First-principles data

HSE06 predicts that Ca2BiInS5 in Cmc21 has a cell volume per atom of 24 Å^3/atom.
PBEsol gives HgMoO4 (mercury(II) molybdate) in P2/c a cell volume per atom of 13 Å^3/atom. In experiments on HgMoO4 (C2/c), the volume is 13.58 Å³/atom (diffraction).
PBEsol gives Ga3Ru2Y2 in C2/m a cell volume per atom of 18 Å^3/atom.
vdW-DF2 gives Pb3HgSe2Te2 in Cmmm (-2.4% (010) biaxial strain) a cell volume per atom of 34 Å^3/atom.
LDA predicts that Al3Ga4As7 in P1 has a cell volume per atom of 23 Å^3/atom.
PET-OMAD-S+D3(BJ) (machine-learned potential) predicts that AlGa2ScN4 in Pm has a cell volume per atom of 12 Å^3/atom.
PBEsol predicts that Pd5NiSi3 in I-4m2 has a cell volume per atom of 15 Å^3/atom.
PBEsol predicts that Ga2Pt3 in P-3m1 has a cell volume per atom of 17 Å^3/atom.
PBEsol gives Al3GaMg2O8 in R3m (+1.2% (10-10) biaxial strain) a cell volume per atom of 10 Å^3/atom.
PBEsol gives BaTiP2 in Cmcm a cell volume per atom of 23 Å^3/atom.
PET-MAD-S 1.6 (machine-learned potential) gives Mg5Hg3S7Se in P3m1 a cell volume per atom of 24 Å^3/atom.
PBEsol gives Tl5Br4I in C2/m a cell volume per atom of 36 Å^3/atom.
EAM (force field) predicts that Al4Cu3CoTa4 in Amm2 has a cell volume per atom of 15 Å^3/atom.
r2SCAN predicts that In2BP2As in Cm has a cell volume per atom of 21 Å^3/atom.
WC predicts that LuZrBi in P4/nmm has a cell volume per atom of 25 Å^3/atom.
LDA predicts that infinite-layer CuSrO2 in P4/mmm has a cell volume per atom of 13 Å^3/atom.
SevenNet-0 (machine-learned potential) predicts that Co3Ru3MoTa in P-4m2 has a cell volume per atom of 13 Å^3/atom.
PBEsol gives ZnHg3Pb2S6 in P3m1 a cell volume per atom of 27 Å^3/atom.
PET-OMat-S (machine-learned potential) gives InAlGa4Sc2O12 in C2 (-1% uniaxial strain parallel to [100]) a cell volume per atom of 12 Å^3/atom.
GAM predicts that Cd5Se4Te in R3m has a cell volume per atom of 33 Å^3/atom.
PBEsol predicts that CaSrNI in P-3m1 (P3m1 chemical order, 50% hetero-pairs) has a cell volume per atom of 24 Å^3/atom.
PBEsol predicts that NiCo4Fe4Mn in P4mm has a cell volume per atom of 11 Å^3/atom.
r2SCAN+D3(BJ) predicts that Sc6SiC2I6 in C2/m has a cell volume per atom of 25 Å^3/atom.
PET-OMat-S (machine-learned potential) predicts that AlNi2Ti3 in P4/mmm has a cell volume per atom of 14 Å^3/atom.
r2SCAN predicts that AlSe (aluminum monoselenide) in Fm-3m has a cell volume per atom of 20 Å^3/atom.
BEEF-vdW gives CuZr3N in Cmcm a cell volume per atom of 17 Å^3/atom.
PET-MAD-S 1.6+D3(BJ) (machine-learned potential) predicts that Li2RbCsSSe in Amm2 has a cell volume per atom of 34 Å^3/atom.
LDA predicts that AlBN2 in P-4m2 has a cell volume per atom of 8 Å^3/atom.
rev-vdW-DF2 gives Al3B3N4As2 in P3m1 (-1% biaxial strain in the (0001) plane) a cell volume per atom of 11 Å^3/atom.
HSE06 predicts that PdPt5Mo4 in P4/mmm has a cell volume per atom of 15 Å^3/atom.
SevenNet-0 (machine-learned potential) predicts that ZrAl2MgO6 in P-3m1 has a cell volume per atom of 11 Å^3/atom.
SevenNet-0 (machine-learned potential) gives Lu2Si2O7 in C2/m a cell volume per atom of 13 Å^3/atom. Experiment gives Lu2Si2O7 (C2/m) a volume of 12.51 Å³/atom (293 K, diffraction).